Computed values

WMoSeTe3 (P3m1)
functional: rev-vdW-DF2
remark: doubtful
average electron effective mass: 0.88 m₀

HfSe8Ti2V (Pmmm, orthorhombic)
functional: PBE
ΔE_f: -0.89 eV/atom

Fe3Pd (C2/m, monoclinic)
functional: r2SCAN
remark: not the ground state; doubtful: it includes the strain energy of another functional's geometry
ΔE_f: 0.26 eV/atom

As2Ga4PSb (Pm, monoclinic), at the lattice parameters of In4PAs2Sb
functional: PET-MAD-S 1.6 (machine-learned potential)
remark: without LO-TO splitting
highest phonon wavenumber at q = 0 (without LO–TO splitting): 261 1/cm

spinel copper thiochromite, initially I41/amd
functional: PBEsol
density of states within about 0.4 eV of the Fermi energy: 0.414 states/eV per atom
spin polarisation of the electronic states near the Fermi level: 81.55 %
maximum atom-resolved spin moment: 2.645 μ_B

Al3AsB3N5 (P3m1, trigonal)
functional: rev-vdW-DF2
remark: doubtful: the cells may differ in a second way, such as a distortion that only some of them made, so their differences needn't come from the stated change
crystallographic density D_x: 3.438 g/cm3
mean nearest-neighbor separation: 1.722 angstrom
lattice parameter a: 2.873 angstrom
length of lattice vector c: 17.45 angstrom
avg. NN distance at the As site (3 neighbors): 2.127 angstrom

beta-Zn2V2O7 (C2/m)
functional: CHGNet 0.3.0 (machine-learned potential)
remark: doubtful: it relaxed to a cell whose proportions differ from the given one's by over 8%
volume per atom: 12.7 Å³ per atom
observed: volume 12.71 Å³/atom (diffraction)

SnSi3 (R3m)
functional: PBEsol
volume per atom: 23.3 Å³ per atom

Ti3TlC (Pm-3m)
functional: PBEsol
ΔE_f: -0.55 eV/atom

Bi4GeTe7 (P-3m1, trigonal), at p = 1 GPa
functional: r2SCAN
hole conductivity effective mass (directional harmonic mean): 0.061 m₀

Ca2FeO6Ta (P4/mmm, tetragonal)
functional: PBE
crystallographic density D_x: 5.621 g/cm3
mean nearest-neighbor separation: 2.081 angstrom
lattice parameter a: 3.919 angstrom
length of lattice vector c: 7.942 angstrom
avg. NN distance at the Ca site (12 neighbors): 2.799 angstrom

Co2NdO6Tb (Pmc21, orthorhombic)
functional: PBE+U
lattice parameter a: 7.671 angstrom
lattice parameter b: 5.281 angstrom
length of lattice vector c: 5.602 angstrom

PtCoOSe (R3m), -3.6% biaxial strain in the (10-10) plane
functional: PET-OMAD-S (machine-learned potential)
volume per atom: 13.0 Å³ per atom

SnSi4C5 (I-4)
functional: GLLB-SC
calculated direct gap E_g,dir: 3.352 eV

Cl6InLiTl2 (P-3m1, trigonal)
functional: PBE
calculated band gap: 3.56 eV

Co7Pd2Sn3 (P3m1, trigonal)
functional: PBEsol
ΔE_f: 0.00 eV/atom

AuNi2O4Sb (P2/m, monoclinic)
functional: PBEsol
density of states within about 0.2 eV of the Fermi energy: 0.580 states/eV per atom

C6Nb5Ta (R32, rhombohedral), at p = 3 GPa
functional: BLYP
calculated band gap: 0.00 eV

BiCo4Ge (P-6m2, hexagonal)
functional: PBE
crystallographic density D_x: 10.65 g/cm3
mean nearest-neighbor separation: 2.433 angstrom
lattice parameter a: 4.210 angstrom
length of lattice vector c: 5.255 angstrom
avg. NN distance at the Ge site (11 neighbors): 2.624 angstrom

Cu4VMn3O8 (C2/m)
functional: r2SCAN
maximum atom-resolved spin moment: 4.370 μ_B

In4AsSb3 (P-43m)
functional: PBEsol
bulk modulus: 45 GPa

GeSi3Ti3Zr (Pm, monoclinic)
functional: PET-OMAD-S (machine-learned potential)
ΔE_f: -0.84 eV/atom

CoFePt (Imm2, orthorhombic), ε = +2% along [010], all other strain components zero
functional: PBEsol
mean nearest-neighbor separation: 2.577 angstrom
smallest first-neighbour distance of platinum: 2.599 angstrom
longest Pt bond length in the first coordination shell: 2.632 angstrom

4H-tin(IV) sulfide (P63mc, hexagonal), under biaxial strain of +1.6% in the (0001) plane
functional: PBE+D3(BJ)
lattice parameter a: 3.727 angstrom
length of lattice vector c: 11.50 angstrom
crystallographic density D_x: 4.390 g/cm3
mean nearest-neighbor separation: 2.599 angstrom
smallest first-neighbour distance of sulfur: 2.598 angstrom
longest S bond length in the first coordination shell: 2.600 angstrom
observed: unstrained SnS2 (berndtite, P-3m1): density 4.5 g/cm³ (synthetic); unstrained SnS2 (berndtite-4H, P63mc): a = 3.65, c = 11.8 Å